{"formula": "cubic TaMn₂Ga", "sg": "Fm3̄m", "xc": "r2SCAN", "average DOS within approximately ±0.2 eV of the Fermi level [states/eV per atom]": 0.632, "average Fermi velocity [10⁵ m/s]": 3.535, "degree of spin polarisation around EF [%]": -2.67, "polycrystalline shear modulus in the Voigt-Reuss-Hill approximation [GPa]": 60.54, "polycrystalline Young's modulus (Hill) [GPa]": 154.3, "elastic stiffness coefficient c11 [GPa]": 152.8}
{"formula": "hexagonal Kr", "sg": "P6₃/mmc", "case": "uniaxial strain ε = +2% along [11̄00]", "xc": "rVV10", "CBM effective mass [m₀]": 0.43, "experiment": "unstrained Kr (solid, Fm-3m): electron mass = 0.5 m_e (from Wannier series of methyl iodide impurity, impurity absorption spectra)"}
{"formula": "trigonal Ti₂Ni₄ZnAl", "sg": "P3̄m1", "case": "uniaxial strain ε = -2.4% along [11̄00]", "xc": "r2SCAN", "a [Å]": 3.928, "unit-cell parameter c [Å]": 7.598, "theoretical density [g/cm^3]": 6.809, "mean NN distance [Å]": 2.410, "shortest Zn–neighbor distance in the first coordination shell [Å]": 2.364, "distance from Zn to its farthest first-shell neighbor [Å]": 2.394}
{"formula": "LaPt4CuGa2", "sg": "C2/m", "case": "+1.5% biaxial strain in the (001) plane, other dimensions held", "xc": "SevenNet-l3i5 (machine-learned potential)", "E_strain [meV per atom]": 7.452, "average in-plane normal stress (+ tensile, − compressive) [GPa]": 4.286}
{"formula": "Ru2As3N", "sg": "Pm", "xc": "r²SCAN+rVV10", "calculated electronic band gap [eV]": 0.00}
{"formula": "orthorhombic CH₃SiNO", "sg": "Pnma", "case": "at 4 GPa", "xc": "r²SCAN+D3(BJ)", "wavenumber of the lowest-lying optical phonon at the Brillouin zone centre (negative if imaginary) [cm-1]": 81.56}
{"formula": "L12-ordered CrPt₃", "case": "(110)-plane biaxial strain: -3%", "xc": "BEEF-vdW", "average DOS within approximately ±0.2 eV of the Fermi level [states/eV per atom]": 1.077, "average Fermi velocity [10⁵ m/s]": 3.350, "degree of spin polarisation around EF [%]": 56.36, "largest local magnetic moment (spin contribution) [μ_B]": 2.695, "experiment": "unstrained CrPt3 (Pm-3m): ordered moment = 2.88 μB (for Cr, polarized neutron diffraction)"}
{"formula": "tetragonal CaPdGa₂Ge", "sg": "I4mm", "xc": "PBEsol", "cell volume per atom [Å³/atom]": 18.8}
{"formula": "orthorhombic CO₂", "sg": "Pbcn", "case": "at 0.5 GPa", "xc": "HSE06+D3", "calculated smallest valence-to-conduction band gap at the same k-point [eV]": 8.384}
{"formula": "cubic Ti₃Sn", "sg": "Pm3̄m", "case": "+1.6% biaxial (001) strain at constant perpendicular cell length", "xc": "HSE12s", "average Fermi velocity [10⁵ m/s]": 2.299, "E_strain [meV per atom]": 7.617, "average in-plane normal stress (+ tensile, − compressive) [GPa]": 4.031}
{"formula": "orthorhombic Ba₃ZnO₄", "sg": "Amm2", "xc": "r2SCAN", "median of the optical transition energies [eV]": 7.555}
{"formula": "Lu6CN2", "sg": "C2/m", "xc": "PBEsol", "remark": "without LO-TO splitting", "highest Γ-point phonon frequency [cm-1]": 501}
{"formula": "tetragonal NaAgTlPO₄", "sg": "I4̄", "xc": "HSE06", "formation enthalpy [eV per atom]": -1.70}
{"formula": "monoclinic PbGe₇SeTe₇", "sg": "Cm", "case": "-4.5% strain along [100], no Poisson relaxation", "xc": "SevenNet-0 (machine-learned potential)", "E_strain [meV per atom]": 5.392, "uniaxial stress (+ tensile, − compressive) [GPa]": -1.461}
{"formula": "hexagonal Ne", "sg": "P6₃/mmc", "xc": "LDA", "calculated electronic band gap [eV]": 11.96, "experiment": "Ne (solid, Fm-3m): band gap = 21.4 eV (single crystal)"}
{"formula": "monoclinic S", "sg": "C2/c", "case": "[010]–[001] shear strain: +1.5%", "xc": "HSE06+BSE", "electron–hole binding energy of the lowest direct excitonic state [eV]": 0.665, "spectral position of the lowest-energy bright exciton [eV]": 2.467}
{"formula": "Tl4CdHgSe4", "sg": "P2/m", "xc": "LDA", "median of the optical transition energies [eV]": 2.691}
{"formula": "Os8Al", "sg": "I4/mmm", "case": "on the lattice of Fe8Al", "xc": "PBEsol", "average DOS within approximately ±0.2 eV of the Fermi level [states/eV per atom]": 0.878}
{"formula": "Ir3Au", "sg": "R-3m", "xc": "LDA", "average DOS within approximately ±0.2 eV of the Fermi level [states/eV per atom]": 0.933, "average Fermi velocity [10⁵ m/s]": 5.179}
{"formula": "rhombohedral NbBSe", "sg": "R3̄m", "xc": "HSE06", "average DOS within approximately ±0.2 eV of the Fermi level [states/eV per atom]": 0.151}
{"formula": "Ru6CoAl", "sg": "Pm-3", "xc": "MACE-MPA-0 (machine-learned potential)", "formation enthalpy [eV per atom]": 0.22}
{"formula": "trigonal Ga₅Al₃TeSe₇", "sg": "P3m1", "case": "at 1.5 GPa", "xc": "rev-vdW-DF2", "cell volume per atom [Å³/atom]": 24.5}
{"formula": "monoclinic SrPb₄Te₂Se₃", "sg": "Cm", "xc": "PET-OMat-S (machine-learned potential)", "wavenumber of the lowest-lying optical phonon at the Brillouin zone centre (negative if imaginary) [cm-1]": -34.72}
{"formula": "InGaP2", "sg": "R3m", "case": "R3m order with 12% unlike pairs", "xc": "HSE06", "remark": "doubtful: it includes the strain energy of another functional's geometry", "total energy with respect to the R3m configuration with 25% unlike-atom pairs [meV per atom]": -0.588}